Simulation summary

FeVSb (F-43m, cubic), (110) face, 4.0 Å slab by PET-OMat-S (machine-learned potential) -> γ$_{surf}$ 1.5 J/m^2
Zn$_3$PbBa$_2$O$_6$ (C2, monoclinic) by RPBE -> calculated band gap E$_g$ 2.6 eV
Co2P (Pnma) by PBEsol -> a 5.411 Å, unit cell dimension b 3.469 Å, c 6.532 Å, ρ 8.064 g/cm³, mean nearest-neighbour distance 2.164 Å, mean P–neighbor distance (9 nearest neighbors) 2.288 Å; vs experimental value: a = 5.646, b = 3.513, c = 6.608 Å (diffraction, on the paper's own axes), density = 7.55 g/cm³ (theoretical density)
ilmenite-type nickel titanate, (0001) face, 9.0 Å slab by PBEsol -> γ$_{surf}$ 1.1 J/m^2